{"compound": "MgZnO2", "space_group": "I-42d", "system": "+1.5% biaxial strain in the (001) plane", "method": "LAK", "electron effective mass [m0]": 0.31}
{"compound": "indium titanium tin oxide In3TiSn2O6", "space_group": "C2/c", "method": "vdW-DF2", "remark": "doubtful: it includes the strain energy of another functional's geometry", "energy difference ΔE with respect to the C2/m arrangement having 67% dissimilar-atom pairs [meV per atom]": -23.19}
{"compound": "NbPt2Se3Te3", "space_group": "Cm", "system": "at 4 GPa", "method": "HSE12s+SOC", "remark": "doubtful: the average over energy may be far from the value at the Fermi level itself, and can even change the other way", "electronic density of states near the Fermi level (within about 0.2 eV) [states/eV per atom]": 0.414}
{"compound": "strontium molybdenum sulfide SrMoS4", "space_group": "I41/amd", "system": "(001) in-plane biaxial strain of +1.5%", "method": "DFT (PBEsol)", "reciprocal of the direction-averaged inverse hole effective mass [m0]": 1.825, "total energy per atom referenced to zero strain [meV per atom]": 1.657, "mean in-plane stress σ∥ (positive = tensile) [GPa]": 0.749}
{"compound": "cesium sodium gold antimonide CsNa2Au3Sb2", "space_group": "R-3m", "method": "WC", "bulk modulus B [GPa]": 27}
{"compound": "CoNiAl2 intermetallic", "space_group": "Pmma", "system": "(010) in-plane biaxial strain of +2%, no out-of-plane cell relaxation", "method": "EAM (force field)", "total energy per atom referenced to zero strain [meV per atom]": 10.87, "mean in-plane stress σ∥ (positive = tensile) [GPa]": 7.514}
{"compound": "Au3Mg4", "space_group": "I4/mmm", "system": "+3.6% biaxial strain in the (110) plane", "method": "DFT (PBEsol)", "electronic density of states near the Fermi level (within about 0.2 eV) [states/eV per atom]": 0.317, "total energy per atom referenced to zero strain [meV per atom]": 21.04, "mean in-plane stress σ∥ (positive = tensile) [GPa]": 4.676}
{"compound": "Mn3AsCl2Br", "space_group": "Pm", "method": "HSE06 hybrid DFT", "net spin moment [Bohr magnetons per atom]": 2.14}
{"compound": "PbCd4Se2Te3", "space_group": "I-4m2", "method": "MS0", "ΔEf [eV atom⁻¹]": -0.43}
{"compound": "HfZrFe4 intermetallic", "space_group": "P-3m1", "system": "keeping the HfTiFe4 lattice", "method": "SCAN+rVV10", "electronic density of states near the Fermi level (within about 0.4 eV) [states/eV per atom]": 0.601, "spin polarization near EF [%]": -13.46, "maximum spin magnetic moment on a single atom [Bohr magnetons]": 2.365}
{"compound": "C7H5NO5", "space_group": "P-1", "system": "(100) in-plane biaxial strain of +1.6%", "method": "r2SCAN+D3(BJ)", "remark": "doubtful", "electron effective mass [m0]": 3.69}
{"compound": "V3Mn2Al", "space_group": "P4/mmm", "method": "DFT (PBEsol)", "bulk modulus B [GPa]": 206}
{"compound": "C6H5N3OS", "space_group": "P21", "system": "at p = 6 GPa", "experimental value": "C6H5N3OS (P21) at ambient pressure: volume 10.86 Å³/atom (diffraction)", "method": "r2SCAN+D3(BJ)", "mean atomic volume [Å^3/atom]": 8.3}
{"compound": "ZrMoSe4", "space_group": "Cm", "method": "rVV10", "electronic density of states near the Fermi level (within about 0.2 eV) [states/eV per atom]": 0.643}
{"compound": "Sn2SeTe", "system": "2D slab, biaxially strained in plane by -2.4%", "method": "HSE06 hybrid DFT", "calculated lowest direct bandgap [eV]": 0.649, "total energy per atom referenced to zero strain [meV per atom]": 10.92, "avg. in-plane σ2D (tension > 0) [N/m]": -3.162}
{"compound": "MgPtAu6 intermetallic", "space_group": "I4/mmm", "method": "MS0", "ΔEf [eV atom⁻¹]": -0.27}